First-principles data

With DFT (LDA), we obtain for Ge<sub>3</sub>Si [P-4m2] a heat of formation of 0.0 eV per atom.

Calculations on KAgCl<sub>2</sub> [P-3m1] with PW91 (remark: without LO-TO splitting) yield a top zone-centre optical mode of 173 cm⁻¹.

Calculations on Sn [Ia-3] with DFT-PBEsol yield an average volume per atom of 31 Å^3/atom. Experiment gives Sn (I41/amd) a volume of 27.06 Å³/atom (298 K, diffraction).

With HSE06@PBE, we obtain for YInGeSiO<sub>7</sub> [P1] (under biaxial strain of +1% in the (001) plane) a calculated E<sub>gap</sub> of 4.8 eV.

With DFT-PBEsol, we obtain for Si<sub>7</sub>C [P-43m] (under biaxial strain of +1.6% in the (111) plane) an a-axis length of 5.205 Å, a mass per unit volume of 2.458 g/cm³, an average nearest-neighbor distance ⟨d<sub>NN</sub>⟩ of 2.133 Å, a min. Si–1NN distance of 2.004 Å, a first-shell Si bond distance (max.) of 2.350 Å and a strain perpendicular to the (111) plane of -0.743 %.

With DFT-PBEsol, we obtain for NbP [P-6m2] a lowest optical-branch frequency at the BZ center (negative for an imaginary mode) of 345.0 cm⁻¹.

Calculations on NiSi [Pmmn] (-4.5% uniaxial strain parallel to [001]) with DFT-r2SCAN yield a lowest optical-branch frequency at the BZ center (negative for an imaginary mode) of 197.5 cm⁻¹.

Calculations on rhombohedral RbGeI<sub>3</sub> (under biaxial strain of +3% in the (10-10) plane) with rSCAN yield an average volume per atom of 46 Å^3/atom. When unstrained RbGeI3 (Pm-3m) is measured, the volume is 43.07 Å³/atom (diffraction).

Calculations on ScB<sub>5</sub>P<sub>6</sub> [Amm2] with r2SCAN+rVV10 (remark: doubtful: it relaxed to a cell whose proportions differ from the given one's by over 8%) yield a heat of formation of 0.1 eV per atom.

With r2SCAN+D3(BJ), we obtain for Al<sub>2</sub>TeSe [P3m1] a mass per unit volume of 3.866 g/cm³, an average nearest-neighbor distance ⟨d<sub>NN</sub>⟩ of 2.544 Å, an a-axis length of 3.913 Å, a c-axis lattice parameter of 16.88 Å and a ⟨d<sub>NN</sub>⟩ (Al site, 4-fold coordination) of 2.561 Å.

With PW91, we obtain for KTl2Bi [Fm-3m] an electronic density of states near the Fermi level (within about 0.2 eV) of 0.133 states/eV per atom.

Calculations on FeCo<sub>2</sub> [P-3m1] with DFT-PBEsol yield an a-axis length of 2.466 Å, a c-axis lattice parameter of 6.072 Å, a mass per unit volume of 9.023 g/cm³ and an average nearest-neighbor distance ⟨d<sub>NN</sub>⟩ of 2.444 Å.